Calculated properties

[HSEsol] tetragonal Ag2Ni in No. 139: near-Fermi-level density of states (DOS, window half-width ≈ 0.2 eV) = 0.394 states/eV per atom, Fermi-surface average of vF = 7.131 10⁵ m/s
[HSE06] tetragonal CuPd2 in No. 139: atomic volume = 14.0 Å3/atom
[PBEsol] orthorhombic K4Li3NaS2Se2 in No. 42: me* = 0.29 m₀
[mBJ] tetragonal BeGeHgS4 in No. 82: directional harmonic mean hole mass ⟨1/mh*⟩⁻¹ = 1.418 m₀
[r²SCAN] triclinic Br3Cl3CsGeSc in No. 1 (remark: without LO-TO splitting): ω_max(Γ) = 301 cm^-1
[HSE06] tetragonal CuGa2V in No. 123: second-order elastic constant C13 = 98.14 GPa, second-order elastic constant C33 = 242.1 GPa, second-order elastic constant C44 = 77.45 GPa, Poisson's ratio from the Hill-averaged bulk and shear moduli = 0.264, isotropic aggregate VP = 5.688 km s⁻¹, polycrystalline shear wave velocity = 3.223 km s⁻¹
[HSE06] cubic Cr3NPt in No. 221: atomic volume = 10.9 Å3/atom
[BEEF-vdW] FeNi7 in Fm-3m: E_form = -0.04 eV per atom
[r²SCAN] CuAu-ordered CuInS2 in P-4m2: computed min. direct gap = 0.349 eV [experiment: CuInS2 (chalcopyrite, I-42d): band gap 1.5 eV (298 K)]
[PBEsol] monoclinic Pt3Sn4 in No. 12: atomic volume = 20.5 Å3/atom
[SevenNet-0 (machine-learned potential)] InAl4Sb3As2 in R3m, on the lattice of GaAl4Sb3As2: min. optical phonon freq. at Γ (imag. as negative) = 32.58 cm^-1
[r²SCAN+D3(BJ)-ATM] cubic N4Ta2Zn in No. 227 (remark: without LO-TO splitting): ω_max(Γ) = 763 cm^-1
[PBEsol] BeCd5Se2Te4 in P3m1 (remark: doubtful: the gap is so narrow that the bands may be inverted): directional harmonic mean hole mass ⟨1/mh*⟩⁻¹ = 0.175 m₀
[LDA] cubic FNa3Te in No. 221, +3.6% uniaxial strain parallel to [111]: atomic volume = 19.5 Å3/atom
[PET-OMat-S (machine-learned potential)] rhombohedral Al2O6SrTi in No. 148: compression modulus = 115 GPa
[Hartree-Fock] rhombohedral B2Ga2In3P7 in No. 160: computed min. direct gap = 5.973 eV
[SevenNet-l3i5 (machine-learned potential)] gamma-TiCu in P4/nmm, +3% biaxial strain in the (110) plane, other dimensions held: min. optical phonon freq. at Γ (imag. as negative) = 132.4 cm^-1
[r²SCAN] BaRhInSn in R3m: ρ_calc = 6.900 g/cc, ⟨dNN⟩ = 2.876 Å, length of lattice vector a = 4.662 Å, cell length c = 18.17 Å, average distance from the Rh site to its 6 nearest neighbors = 2.779 Å
[WC] tetragonal Bi2CdK2Mg in No. 115: computed band gap = 0.00 eV
[r²SCAN+rVV10] ZrZn2Ge in I4/mmm: E_form = -0.33 eV per atom
[PET-OMAD-S (machine-learned potential)] rock-salt SSr in No. 225, +1.6% uniaxial strain parallel to [111]: atomic volume = 26.8 Å3/atom [experiment: unstrained SSr (Fm-3m): volume 27.14 Å³/atom (diffraction)]
[PBEsol] cubic MnNb in No. 221: E_form = -0.15 eV per atom
[PBEsol] rhombohedral As7BGa5In in No. 160: G_VRH = 40.56 GPa, aggregate Young's modulus Y (VRH) = 102.2 GPa, second-order elastic constant C11 = 124.7 GPa, second-order elastic constant C12 = 45.12 GPa, second-order elastic constant C13 = 35.80 GPa, second-order elastic constant C33 = 155.1 GPa
[HSE06] monoclinic Mg2OS3Sn in No. 8, [001], [010] shear strain component = +5.4% (remark: without LO-TO splitting): ω_max(Γ) = 571 cm^-1